Formula & Space group & System & Functional & Remark & Result & experiment \\
\hline
tetragonal SnS₂ & I4̄2d & - & AM05 & - & hole mass (harmonic mean over directions) 0.598 m_e & - \\
rhombohedral ordered Ge₀.₅Si₀.₅C & R3m & +3% (0001) biaxial strain & GFN1-xTB (tight binding) & - & energy relative to the unstrained cell 26.16 meV/atom; mean in-plane stress, positive in tension 10.85 GPa & - \\
CdTe & - & +2% (001) biaxial strain & GGA-PBEsol & - & calculated smallest direct gap 0.508 eV & unstrained CdTe (cubic, F-43m): band gap = 1.44 eV (direct) \\
hexagonal NbTa₂CN₂ & P6̄m2 & - & PET-OMat-S (machine-learned potential) & - & bulk modulus 312 GPa & - \\
rock-salt CaSe & - & - & PBE+SOC & - & calculated smallest direct gap 2.818 eV & smallest direct gap = 4.9 eV (NaCl structure, 2 K, at X) \\
zinc-blende ZnS & F-43m & +1.5% uniaxial strain along [001] & Stillinger-Weber (force field) & - & volume 19.8 Å³ per atom & unstrained ZnS (F-43m): volume = 19.09 Å³/atom (diffraction) \\
hexagonal WC & - & +1% (0001) biaxial strain & SevenNet-0 (machine-learned potential) & - & volume 10.7 Å³ per atom & unstrained WC (P-6m2): volume = 10.38 Å³/atom (diffraction) \\
tetragonal WMoN & I4̄m2 & - & GGA-PBEsol & - & volume 11.8 Å³ per atom & - \\
hexagonal Be & P6₃/mmc & - & GGA-PBEsol & - & elastic constant C33 381.5 GPa; elastic constant C44 166.2 GPa; Drude plasma energy (mean over directions) 5.606 eV; Drude plasma energy (in the basal plane) 5.995 eV; Drude plasma energy (along c) 4.731 eV; resistivity times mean free path, ρλ (mean over directions) 19.73 10⁻¹⁶ Ω m² & C33 = 336.4 GPa (hcp, single crystal, 298 K), C44 = 166.2 GPa (hexagonal, single crystal, 75 K) \\
L10 TiAl & - & -1.5% (001) biaxial strain & EAM (force field) & - & lowest optical phonon at the zone centre (negative if imaginary) 271.6 cm⁻¹ & - \\
Ti2Li & I4/mmm & - & GGA-PBE & - & density of states within about 0.2 eV of the Fermi level 0.826 states/eV per atom; mean Fermi velocity 2.896 10⁵ m/s; Drude plasma energy (mean over directions) 3.486 eV; Drude plasma energy (in the basal plane) 3.299 eV; Drude plasma energy (along c) 3.832 eV; resistivity times mean free path, ρλ (mean over directions) 15.26 10⁻¹⁶ Ω m² & - \\
trigonal NbVSi & P3m1 & - & GGA-PBE & - & calculated band gap 0.00 eV & - \\
tetragonal ordered Si₀.₅Ge₀.₂₅Sn₀.₂₅ & P4̄m2 & under biaxial strain of -1.5% in the (001) plane, other dimensions fixed & revPBE & - & calculated smallest direct gap 0.344 eV & - \\
NaCl-type SrS & - & +3% (111) biaxial strain & GW (G0W0@PBE) & - & calculated band gap 3.90 eV & unstrained SrS (Fm-3m): band gap = 4.32 eV (an indirect gap, at an unstated temperature) \\
cubic Li₃As & Fm3̄m & - & GGA-PBEsol & - & hole mass (harmonic mean over directions) 0.341 m_e; shear modulus (Hill average) 34.55 GPa; Young's modulus (Hill average) 80.70 GPa; elastic constant C11 60.50 GPa; elastic constant C12 30.49 GPa & - \\
O3-NaRhO₂ & - & - & GGA-PBEsol & - & bulk modulus 130 GPa & - \\
rhombohedral VNbCS & R3m & - & r²SCAN & - & density of states within about 0.2 eV of the Fermi level 0.613 states/eV per atom; mean Fermi velocity 3.088 10⁵ m/s; shear modulus (Hill average) 88.93 GPa; Young's modulus (Hill average) 226.8 GPa; elastic constant C11 270.1 GPa; elastic constant C12 48.43 GPa & - \\
trigonal MgBe₂N₂ & P3̄m1 & at a pressure of 3 GPa & GGA-PBEsol & - & volume 7.5 Å³ per atom & MgBe2N2 (P-3m1) at ambient pressure: volume = 7.70 Å³/atom (diffraction) \\
fcc La & - & - & PET-OMAD-S (machine-learned potential) & - & volume 33.8 Å³ per atom & volume = 37.13 Å³/atom (diffraction) \\
cubic SrF2 & Fm-3m & - & GGA-PBE & - & calculated smallest direct gap 6.940 eV & - \\
trigonal CaZn₂P₂ & P3̄m1 & - & r2SCAN+D3(BJ) & - & calculated band gap 1.10 eV & - \\
B2 MgSc & Pm3̄m & - & GGA-PBEsol & - & density of states within about 0.2 eV of the Fermi level 1.236 states/eV per atom; mean Fermi velocity 3.171 10⁵ m/s; Drude plasma energy (mean over directions) 4.274 eV; resistivity times mean free path, ρλ (mean over directions) 10.02 10⁻¹⁶ Ω m² & - \\
cubic CaPb₃S₄ & Pm3̄m & - & HSE06@PBE & - & calculated band gap 0.56 eV & - \\
trigonal ScAlAs₂ & P3m1 & - & DFT-LDA & without LO-TO splitting & highest zone-center phonon 331 cm⁻¹ & - \\
hcp Zn & P63/mmc & at 4 GPa & GGA-PBEsol & - & calculated band gap 0.00 eV & Zn (P63/mmc) at ambient pressure: band gap = 0 eV (a metal, no gap) \\
TiMo2 & I4/mmm & - & EAM (force field) & - & shear modulus (Hill average) 96.13 GPa; Young's modulus (Hill average) 248.8 GPa; elastic constant C11 329.6 GPa; elastic constant C12 146.4 GPa; elastic constant C13 144.0 GPa; elastic constant C33 289.4 GPa & - \\
delafossite InCuO2 & R-3m & - & GGA-PBE & - & volume 14.5 Å³ per atom & volume = 13.60 Å³/atom (diffraction) \\
rhombohedral NaTlO₂ & R3̄m & - & r2SCAN+rVV10 & - & formation energy -1.31 eV per atom & - \\
rock-salt PbTe & - & - & GGA-PBEsol & - & shear modulus (Hill average) 27.37 GPa; Young's modulus (Hill average) 68.27 GPa; Poisson's ratio (Hill average) 0.247; longitudinal speed of sound in a polycrystal 3.131 km/s; transverse speed of sound in a polycrystal 1.815 km/s & shear modulus = 21.1 GPa (300 K, ultrasonic pulse-echo), Young's modulus = 54.1 GPa (300 K, ultrasonic pulse-echo), Poisson's ratio = 0.26, longitudinal speed of sound = 2807 m/s, transverse speed of sound = 1559 m/s \\
tetragonal NbRhCoAl & P4mm & - & GGA-PBEsol & - & density 8.751 g/cm³; mean distance to the nearest neighbour 2.531 Å; lattice constant a 2.825 Å; lattice constant c 6.697 Å; mean distance from the Nb site to its 14 nearest neighbours 2.837 Å & - \\
InI & Cmcm & at 4 GPa & DFT-LDA & doubtful: the gap is so narrow that the bands may be inverted & hole mass (harmonic mean over directions) 0.081 m_e & - \\
epsilon-FeSi & P2₁3 & - & GGA-PBEsol & - & lowest optical phonon at the zone centre (negative if imaginary) 212.6 cm⁻¹; mean lattice thermal conductivity at 300 K 23.50 W/(m K); mean lattice thermal conductivity at 300 K with a single isotope of each element 24.05 W/(m K) & thermal conductivity = 10.1 W/(m K) (293 K) \\